DFT results

* SnZrSrBaO6 (F-43m): MACE-MPA-0 (machine-learned potential) average volume per atom 14.6 Å³ per atom
* AgCoAs4(010) surface (P21/c), 12.0 Å film: PET-OMat-S (machine-learned potential) γ_surf 0.48 J/m²
* Hg2STe (R3m), antimony-for-sulfur substitution, 1 in 7: DFT (r2SCAN) energy of substitution 0.68 eV
* CaBaF4 (R-3m): DFT (PBEsol) lattice constant a 4.136 Å, cell length c 20.00 Å, density 4.261 g/cm^3, average distance from each atom to its closest neighbor 2.411 Å, minimum distance between any two atoms 2.304 Å
* In2GaAlP4 (Cm), neutral P vacancy (site 7 of 8), 32-atom cell, from the pure elements: r2SCAN+rVV10 (remark: doubtful: it includes the strain energy of another functional's geometry) defect formation enthalpy ΔHf 2.70 eV
* Ga3PAs2(10-10) surface (P63mc), 10.2 Å film: HSE06@PBE ionization potential (IP) 5.28 eV
* GaAl5P4Sb2 (P1), Ge substituting for Sb (next to 4 Al), 1 in 4: TPSS (remark: doubtful: it includes the strain energy of another functional's geometry) energy of substitution 0.35 eV
* Zr2HfSe5Te (Cm), ultrathin sheet, 2 layers: PBE+D3(BJ) average distance from each atom to its closest neighbor 2.690 Å, separation of the outermost nuclei along the surface normal 9.689 Å, average spacing between adjacent layers 6.214 Å
* InScSi2O7 (C2), cadmium-for-indium substitution, 1 in 4: DFT (PBE) total spin magnetic moment of the cell 1 Bohr magnetons, largest on-site spin moment 0.142 Bohr magnetons
* M'-yttrium orthotantalate(010) surface, 5.4 Å film: SevenNet-0+D3(BJ) (machine-learned potential) γ_surf 0.88 J/m²
* W4S7Se (Cm), neutral tungsten vacancy defect (site 4 of 4), 24-atom cell: r2SCAN+rVV10 calculated energy gap between occupied and unoccupied states 0.064 eV
* hafnium zirconate (Pc): AM05 (remark: doubtful: it includes the strain energy of another functional's geometry) energy of mixing ΔE_mix (reference states: HfO2 and ZrO2, both in space group P21/c) 0.848 meV atom⁻¹
* rutile tin(IV) oxide(100) surface (P42/mnm), 4.8 Å film: DFT (PBEsol) ionization potential (IP) 8.07 eV [experiment: SnO2 (rutile, P42/mnm): ionisation energy = 8.5 eV]
* 1T-SnSe2 (P-3m1), sheet, 2 layers: PBE+D3 calculated Eg (direct) 0.942 eV [experiment: bulk SnSe2 (CdI2 type, P-3m1): smallest direct gap = 1.62 eV (single crystal, 300 K, forbidden direct transitions, optical absorption edge)]
* Ni2SrAs2 (I4/mmm), phosphorus-for-arsenic substitution, under +3% of biaxial strain in the (001) plane (on the ordered crystal's own axes), 10% P: DFT (PBE) lattice constant a 4.279 Å, cell length c 10.05 Å, mean distance between the dopant and its 4 nearest neighbours 2.240 Å, relative change in volume per atom -1.007 %
* Nb2TaCN2 (P-6m2), neutral carbon vacancy defect, under +1.5% of biaxial strain in the (0001) plane (on the ordered crystal's own axes), 24-atom cell: DFT (PBEsol) density of electronic states g(E) within roughly 0.4 eV on either side of the Fermi level 0.345 states/eV per atom
* Heusler Rh2MnGe(110) surface, 8.5 Å film: PW91 WF 4.48 eV
* Al5Mo (P6322): DFT-LDA density of electronic states g(E) within roughly 0.4 eV on either side of the Fermi level 0.206 states/eV per atom
* diindium trisulfide (R-3c): PBEsol+D3 (remark: doubtful) calculated width of the largest electronic gap close to EF 0.529 eV, calculated energy gap between occupied and unoccupied states 0.529 eV [experiment: In2S3 (beta, tetragonal, I41/amd): band gap = 2.0 eV (single crystal, optical absorption)]
* delafossite CuInO2 (R-3m), (10-10) surface, 3.8 Å film: DFT (PBEsol) WF 4.96 eV
* sodium bismuth tetrafluoride(11-20) surface (R-3m), 4.1 Å film: PBE0@PBE calculated Eg (direct) 6.717 eV
* AlInMgO4 (Imma), neutral indium vacancy defect, 28-atom cell, from the pure elements: MACE-MPA-0+D3(BJ) (machine-learned potential) defect formation enthalpy ΔHf 8.05 eV
* B1 barium monosulfide(110) surface, 20.2 Å film: DFT (PBE) conduction band minimum below the vacuum level 1.81 eV [experiment: BaS (cubic, Fm-3m): electron affinity = 0.84 eV (800 K)]
* Zn2MgCdSe4 (P-42m): r2SCAN+D3(BJ) (remark: doubtful: it includes the strain energy of another functional's geometry) energy of mixing ΔE_mix (reference states: CdZn3Se4 and CdMg3Se4, both in space group P-43m) 6.763 meV atom⁻¹
* Zn3CdMg2O6 (P3m1): DFT (PBE) calculated width of the largest electronic gap close to EF 1.366 eV, calculated energy gap between occupied and unoccupied states 1.366 eV
* In2PAs (Cm), under -1.5% of biaxial strain in the (10-10) plane ({211} on the underlying cubic axes): mBJ calculated width of the largest electronic gap close to EF 1.026 eV, calculated energy gap between occupied and unoccupied states 1.026 eV
* Ga3In2P5(100) surface (Imm2), 8.0 Å film: DFT (PBE) ionization potential (IP) 5.33 eV
* PtSeTe (P3m1), (11-20) surface, 5.9 Å film: DFT (PBE) WF 5.16 eV
* Bi3Sr2Cs5 (I4/mmm): DFT (PBE) ΔHf -0.53 eV atom⁻¹
* InGaSb2(11-20) surface (P3m1), 9.1 Å film: LAK ionization potential (IP) 4.91 eV
* α-zirconium, neutral hydrogen at an interstitial site, 36-atom cell, from the pure elements: DFT (PBEsol) defect formation enthalpy ΔHf -0.58 eV
* Ni2PtFe (Imma): MACE-MPA-0 (machine-learned potential) (remark: without LO-TO splitting) highest optical phonon frequency at Γ 269 cm⁻¹